Computed values

| formula | symmetry | case | experiment | theory | remark | result |
|---|---|---|---|---|---|---|
| InAlNSb | P3m1, no. 156 | - | - | DFT (PBEsol) | - | lattice constant a 3.869 Å; lattice constant c 6.590 Å; density 5.396 g/cm³; mean distance to the nearest neighbour 2.156 Å; shortest distance between two atoms 1.861 Å |
| cubic strontium titanium trioxide | Pm-3m, no. 221 | calcium at the strontium position (Ca_{Sr}), 1 in every 8 substituted | - | r2SCAN meta-GGA | - | lattice constant a 3.907 Å; change in volume per atom -0.519 % |
| 1T-TiTe2 | P-3m1 | Bi substituting for Te, under -1.6% of biaxial strain in the (0001) plane, 25% Bi | - | rev-vdW-DF2 | - | lattice constant a 3.693 Å; lattice constant c 6.720 Å; mean distance from the doped site to its 3 nearest neighbours 2.978 Å; change in volume per atom 1.966 % |
| Na2PdAs2 | Cmcm, no. 63 | - | - | DFT (PBE) | - | lattice constant a 6.011 Å; lattice constant b 13.53 Å; lattice constant c 5.758 Å; density 4.286 g/cm³; mean distance to the nearest neighbour 2.722 Å; mean distance from Pd to its 4 nearest neighbours 2.532 Å |
| TaWMo2S8 | Pmm2 | - | - | r2SCAN+rVV10 | - | lattice constant a 3.217 Å; lattice constant b 12.30 Å; lattice constant c 5.574 Å |
| Nb2MnCoSb2 | R3m, no. 160 | nickel at the cobalt position (Ni_{Co}), 1 in every 4 substituted | - | DFT (PBE) | - | lattice constant a 4.253 Å; lattice constant c 20.55 Å; mean distance from the doped site to its 8 nearest neighbours 2.627 Å; change in volume per atom 0.428 % |
| Si3C | P3m1, no. 156 | - | - | r2SCAN meta-GGA | - | lattice constant a 3.405 Å; lattice constant c 5.864 Å; density 2.716 g/cm³; mean distance to the nearest neighbour 2.027 Å; shortest distance between two atoms 1.919 Å |
| WAlN2 | P3m1, no. 156 | - | - | DFT (PBE) | - | lattice constant a 2.999 Å; lattice constant c 5.805 Å; density 8.774 g/cm³; mean distance to the nearest neighbour 1.910 Å; shortest distance between two atoms 1.855 Å |
| sinoite (disilicon dinitride oxide) | - | antimony at the silicon position (Sb_{Si}), 1 in every 12 substituted | - | DFT (PBEsol) | - | lattice constant a 9.089 Å; lattice constant b 5.545 Å; lattice constant c 4.913 Å; mean distance from the doped site to its 4 nearest neighbours 2.039 Å; change in volume per atom 3.061 % |
| NbMoSe3Te | P3m1, no. 156 | - | - | r2SCAN+rVV10 | - | lattice constant a 3.444 Å; lattice constant c 13.23 Å |
| cubic Laves phase ScNi2 | - | cobalt at the nickel position (Co_{Ni}), 1 in every 16 substituted | - | r2SCAN meta-GGA | - | lattice constant a 6.853 Å; mean distance from the doped site to its 6 nearest neighbours 2.414 Å; change in volume per atom -0.163 % |
| CdMgS2 | P3m1, no. 156 | - | - | DFT (PBE) | - | lattice constant a 4.123 Å; lattice constant c 6.672 Å |
| SnSiO4 | Cmmm, no. 65 | - | - | DFT (PBE) | - | lattice constant a 6.327 Å; lattice constant b 6.504 Å; lattice constant c 2.977 Å; density 5.714 g/cm³; mean distance to the nearest neighbour 1.854 Å; shortest distance between two atoms 1.776 Å |
| titanium(IV) oxide (TiO2) | - | thin film exposing the (110) face, ≈8-Å-thick layer | - | DFT (PBEsol) | - | lattice constant a 5.335 Å; lattice constant b 5.470 Å; mean distance to the nearest neighbour 1.825 Å; height between the outermost atoms 6.990 Å |
| Ir5Sn7 | I4mm, no. 107 | antimony at the tin position (Sb_{Sn}) (site 2 of 3), dopant: Sb, 14.3% | - | DFT (PBE) | - | lattice constant a 8.676 Å; lattice constant c 6.565 Å; mean distance from the doped site to its 10 nearest neighbours 3.027 Å; change in volume per atom 0.396 % |
| MoReS4 | Cm, no. 8 | - | - | PBE+D3(BJ) | - | lattice constant a 12.15 Å; lattice constant b 3.119 Å; lattice constant c 5.461 Å; density 6.662 g/cm³; mean distance to the nearest neighbour 2.386 Å; β of the conventional cell 98.72 ° |
| LaYNb2O8 | C2, no. 5 | - | - | DFT-LDA | - | lattice constant a 7.038 Å; lattice constant b 11.01 Å; lattice constant c 5.063 Å |
| Ga2AlSb3 | Pm, no. 6 | tin at the gallium position (Sn_{Ga}) (site 2 of 4), 1 in every 8 substituted | - | r2SCAN meta-GGA | - | lattice constant a 7.619 Å; lattice constant b 4.400 Å; lattice constant c 10.72 Å; mean distance from the doped site to its 4 nearest neighbours 2.845 Å; change in volume per atom 2.922 % |
| Pb7S6Se | R-3m | Br substituting for S (site 2 of 3), 16.7% Br | - | r2SCAN meta-GGA | - | lattice constant a 4.174 Å; lattice constant c 78.51 Å; mean distance from the doped site to its 6 nearest neighbours 3.327 Å; change in volume per atom 4.290 % |
| ZrCu2Cd | Fm-3m, no. 225 | zinc at the copper position (Zn_{Cu}), 1 in every 16 substituted | - | DFT (PBE) | - | lattice constant a 6.414 Å; mean distance from the doped site to its 8 nearest neighbours 2.806 Å; change in volume per atom 0.461 % |
| PtGe2 | Pnnm | - | a = 5.779, b = 6.197, c = 2.914 Å (diffraction, on the paper's own axes) | DFT (PBE) | - | lattice constant a 5.828 Å; lattice constant b 6.267 Å; lattice constant c 2.992 Å; density 10.34 g/cm³; mean distance to the nearest neighbour 2.533 Å; shortest distance between two atoms 2.533 Å |
| NbMo2 | Fmmm | - | - | DFT (PBE) | - | lattice constant a 3.201 Å; lattice constant b 4.559 Å; lattice constant c 13.54 Å; density 9.576 g/cm³; mean distance to the nearest neighbour 2.730 Å; shortest distance between two atoms 2.702 Å |
| Mo2S2SeTe | P3m1, no. 156 | bismuth at the tellurium position (Bi_{Te}), 1 in every 4 substituted | - | r2SCAN+D3(BJ) | - | lattice constant a 3.295 Å; lattice constant c 12.92 Å; mean distance from the doped site to its 3 nearest neighbours 2.868 Å; change in volume per atom 0.063 % |
| RuGeS | Pmn2_1, no. 31 | manganese at the ruthenium position (Mn_{Ru}), dopant: Mn, 12.5% | - | r2SCAN meta-GGA | - | lattice constant a 2.998 Å; lattice constant b 5.292 Å; lattice constant c 6.070 Å; mean distance from the doped site to its 6 nearest neighbours 2.434 Å; change in volume per atom 0.698 % |
| In2AlP2As | P3m1, no. 156 | - | - | DFT (PBEsol) | - | lattice constant a 4.100 Å; lattice constant c 10.08 Å; density 4.452 g/cm³; mean distance to the nearest neighbour 2.489 Å; shortest distance between two atoms 2.447 Å |
| Ge5Si3 | P3m1, no. 156 | - | - | DFT (PBEsol) | - | lattice constant a 3.945 Å; lattice constant c 12.92 Å |
| germanium(II) telluride (GeTe) | - | thin film exposing the (11-20) face, ≈13-Å-thick layer | - | DFT (PBE) | - | lattice constant a 4.360 Å; lattice constant b 7.305 Å; mean distance to the nearest neighbour 2.807 Å; height between the outermost atoms 10.80 Å |
| RuIrSi4 | P4/mmm | Fe substituting for Ru, 1 in 4 | - | DFT (PBE) | - | lattice constant a 3.990 Å; lattice constant c 5.702 Å; mean distance from the doped site to its 8 nearest neighbours 2.324 Å; change in volume per atom -1.840 % |
| Zn2SSe | P3m1, no. 156 | - | - | DFT (PBE) | - | lattice constant a 3.951 Å; lattice constant c 19.41 Å |
| CuPt-ordered Ga2PAs | - | tellurium at the arsenic position (Te_{As}), dopant: Te, 25% | - | DFT (PBE) | - | lattice constant a 4.033 Å; lattice constant c 19.89 Å; mean distance from the doped site to its 4 nearest neighbours 2.707 Å; change in volume per atom 4.888 % |
| HfTi3Si4 | Pm, no. 6 | - | - | DFT (PBE) | - | lattice constant a 5.080 Å; lattice constant b 3.678 Å; lattice constant c 6.645 Å |
| barium ferroniobate (Ba2FeNbO6) | P4/mmm, no. 123 | - | - | DFT (PBEsol) | not the ground state | lattice constant a 3.998 Å; lattice constant c 8.240 Å |